Computed values

- hexagonal ScRuSi: r2SCAN+rVV10 ρ_calc 6.32 g/cm³, E_coh 6.22 eV per atom, electronic DOS g(EF) 0.21 per eV per atom
- InGaS₃ (P3m1): r2SCAN+rVV10, averaged at 300 K ⟨mh*⟩ 1.93 mₑ
- Zr₄N₃S (P6₃/mmc): linear response in r2SCAN electron-phonon coupling constant 0.59
- AgAlCl4 (I-4): r2SCAN+rVV10 calculated band gap 4.09 eV
- ThZrF₈ (P-42m): HSE06 hybrid DFT calculated band gap 7.88 eV
- Li₃PbSn₂ (P4/mmm): r2SCAN meta-GGA calculated band gap 0.00 eV
- InCl (P4/nmm): HSE06 hybrid DFT calculated band gap 2.84 eV
- AgNO₃·H₂O (C2): r2SCAN+rVV10, averaged at 300 K ⟨mh*⟩ 4.67 mₑ
- Lu₂ScOsC₄ (Immm): BEEF-vdW enthalpy of formation -0.33 eV per atom
- GeBrCl4 (P-3): r2SCAN, averaged at 300 K ⟨mh*⟩ 6.54 mₑ
- Tl₂SrF₄ (I4/mmm): HSE06 hybrid DFT static dielectric constant κ 9.1
- kermesite (Sb2OS2) (P-1): r2SCAN+D4 enthalpy of formation -0.65 eV per atom
- Cs2Hg5Cd (Amm2): r2SCAN+rVV10 enthalpy of formation -0.18 eV per atom
- TlTaB2O6 (Pmn21): HSE06 hybrid DFT calculated direct band gap 5.09 eV, calculated band gap with SOC 4.85 eV
- B₂S₃ (P1): r2SCAN with independent particles and HSE06's gap, at 589 nm birefringence Δn at 589 nm for a photon energy below the direct gap 0.718, sub-direct-gap refractive index n(589 nm) 2.24
- B2 ZrCo: r2SCAN meta-GGA enthalpy of formation -0.32 eV per atom [observed: formation enthalpy = -71.6 kJ/mol (298 K, direct synthesis calorimetry)]